Calculated properties

Within optB86b-vdW, PNO (space group I212121) is found to have a calculated maximum bandgap in the neighbourhood of the Fermi energy of 5.286 eV and a calculated HOMO-LUMO gap of 5.286 eV.

Pd substituting for Sn in Sr2SnO4 (space group P42/ncm) (1 in 4) was studied in HISS, where its calculated maximum bandgap in the neighbourhood of the Fermi energy equals 3.377 eV and its calculated HOMO-LUMO gap equals 3.377 eV. When undoped Sr2SnO4 (Cmce) is measured, the optical gap is 4.6 eV (roughly, at an unstated temperature, by optical absorption).

Substitutional silicon on the phosphorus site in monoclinic SrTiP₂O₈ (space group C2/c, No. 15) (1-in-8 replacement) was studied in HSE, where its calculated maximum bandgap in the neighbourhood of the Fermi energy equals 2.488 eV, its calculated HOMO-LUMO gap equals 2.069 eV, its net spin magnetic moment per cell equals 1 μ_B and its maximum site-projected spin moment equals 0.718 μ_B. When undoped SrTiP2O8 (phase not stated) is measured, the optical gap is 3.6 eV (UV absorption edge, UV-Vis absorption).

Within HSE, a sheet of In2Po5 is found to have a calculated maximum bandgap in the neighbourhood of the Fermi energy of 1.427 eV and a calculated HOMO-LUMO gap of 1.427 eV.

Within PBE0@PBE, a neutral indium-on-gallium antisite defect in rhombohedral InGaMgO₄ (space group R3m, No. 160) (periodic cell with 28 atoms) is found to have a calculated maximum bandgap in the neighbourhood of the Fermi energy of 4.255 eV and a calculated HOMO-LUMO gap of 4.255 eV.

Within CAM-B3LYP, tetragonal zirconium orthosilicate (space group I4₁/amd, No. 141) is found to have a calculated maximum bandgap in the neighbourhood of the Fermi energy of 9.787 eV and a calculated HOMO-LUMO gap of 9.787 eV. Experiment gives it a band gap of 6.5 eV (body-centred tetragonal, approximate experimental value).

Substitutional vanadium on the molybdenum site in tetragonal Rb₂MoOBr₅ (space group I4mm, No. 107) (1-in-4 replacement) was studied in DD-PBE0, where its calculated maximum bandgap in the neighbourhood of the Fermi energy equals 2.773 eV, its calculated HOMO-LUMO gap equals 2.773 eV, its net spin magnetic moment per cell equals 3 μ_B and its maximum site-projected spin moment equals 0.919 μ_B.

Within HSE12, a free-standing 2D crystal of CuC₄N₂H₄Cl₂ is found to have a calculated maximum bandgap in the neighbourhood of the Fermi energy of 3.452 eV, a calculated HOMO-LUMO gap of 3.452 eV and a maximum site-projected spin moment of 0.726 μ_B.

Substitutional gold on the selenium site (site 2 of 2) in 2H ε-gallium(II) selenide (1-in-16 replacement) was studied in HSE06+D3(BJ) (remark: doubtful), where its calculated maximum bandgap in the neighbourhood of the Fermi energy equals 0.557 eV, its net spin magnetic moment per cell equals 0.500 μ_B and its maximum site-projected spin moment equals 0.065 μ_B. In the lab, undoped GaSe (P-6m2) shows a band gap of 2.0 eV (300 K).

Within HSE, a neutral sodium vacancy defect (site 1 of 2) in monoclinic Na₂ScSbTe₄ (space group P2/m, No. 10) (periodic cell with 32 atoms) is found to have a calculated maximum bandgap in the neighbourhood of the Fermi energy of 1.300 eV and a calculated HOMO-LUMO gap of 0.000 eV.

Within HSE, Ge substituting for Ga (site 2 of 2) in Ga2AlB2As5 (space group R3m) (1 in 6) is found to have a calculated maximum bandgap in the neighbourhood of the Fermi energy of 0.692 eV and a calculated HOMO-LUMO gap of 0.000 eV.

Within r²SCAN, a neutral Hg vacancy in Sr2HgO2Br2 (space group C2/m) (28-atom cell) (remark: doubtful) is found to have a calculated maximum bandgap in the neighbourhood of the Fermi energy of 2.421 eV.

LuSbI6 (space group C2) was studied in r²SCAN+D3(BJ)-ATM, where its calculated maximum bandgap in the neighbourhood of the Fermi energy equals 2.673 eV and its calculated HOMO-LUMO gap equals 2.673 eV.

In substituting for Cu (site 1 of 2) in Cu3Nb2O8 (space group P-1) (1 in 6) was studied in HSE (remark: not the ground state; doubtful), where its calculated maximum bandgap in the neighbourhood of the Fermi energy equals 1.751 eV. Experimentally, Cu3Nb2O8 (P-1) has a band gap of 2.5 eV (film, 145 nm, 295 K, UV-vis absorption edge).

Within vdW-DF-C09, substitutional zirconium on the titanium site in tetragonal Li₂Ag₂TiS₄ (space group I-42m, No. 121) (1-in-4 replacement) is found to have a calculated maximum bandgap in the neighbourhood of the Fermi energy of 1.589 eV and a calculated HOMO-LUMO gap of 1.589 eV.

tetragonal InAl₄Sb₅ (space group I-4m2, No. 119) was studied in GGA-PBEsol, where its calculated maximum bandgap in the neighbourhood of the Fermi energy equals 1.002 eV and its calculated HOMO-LUMO gap equals 1.002 eV.

Within GGA-PBEsol, substitutional phosphorus on the selenium site (4-fold site) in orthorhombic CsCeCdSe₃ (space group Cmcm, No. 63) (1-in-18 replacement) is found to have a calculated maximum bandgap in the neighbourhood of the Fermi energy of 1.180 eV and a calculated HOMO-LUMO gap of 0.000 eV. As measured, undoped CsCeCdSe3 (orthorhombic, Cmcm) has a band gap of 2.4 eV.

Within HSE, a neutral Ba vacancy (site 1 of 2) in Ba4MnTaO8 (space group Cmmm) (28-atom cell) is found to have a calculated maximum bandgap in the neighbourhood of the Fermi energy of 2.050 eV, a calculated HOMO-LUMO gap of 2.050 eV, a net spin magnetic moment per cell of 6 μ_B and a maximum site-projected spin moment of 2.941 μ_B.

Within r²SCAN+D3(BJ)-ATM, P substituting for Sb in Al5AsSb4 (space group I-4) (1 in 16) is found to have a calculated maximum bandgap in the neighbourhood of the Fermi energy of 1.450 eV and a calculated HOMO-LUMO gap of 1.450 eV.

Within mBEEF, Ta substituting for Sn in ilmenite-type ZnSnO3 (space group R-3) (1 in 8) is found to have a calculated maximum bandgap in the neighbourhood of the Fermi energy of 2.296 eV and a calculated HOMO-LUMO gap of 0.000 eV. Experiment gives undoped ZnSnO3 (R-3) a band gap of 3.7 eV (powder, optical absorption).

GeF2 (space group P212121) was studied in LDA, where its calculated maximum bandgap in the neighbourhood of the Fermi energy equals 3.902 eV and its calculated HOMO-LUMO gap equals 3.902 eV.

Within r²SCAN+rVV10, tetragonal PH₄I (space group P4/nmm, No. 129) is found to have a calculated maximum bandgap in the neighbourhood of the Fermi energy of 4.255 eV and a calculated HOMO-LUMO gap of 4.255 eV.

Within HSE, substitutional selenium on the chlorine site in cubic Cs₂TlRhCl₆ (space group Fm-3m, No. 225) (1-in-24 replacement) (remark: doubtful) is found to have a calculated maximum bandgap in the neighbourhood of the Fermi energy of 1.380 eV and a calculated HOMO-LUMO gap of 1.380 eV.

Within optPBE-vdW, a neutral fluorine vacancy defect (site 1 of 3) in monoclinic MgB₂F₈ (space group C2/m, No. 12) (periodic cell with 33 atoms) is found to have a calculated maximum bandgap in the neighbourhood of the Fermi energy of 4.295 eV and a calculated HOMO-LUMO gap of 2.009 eV.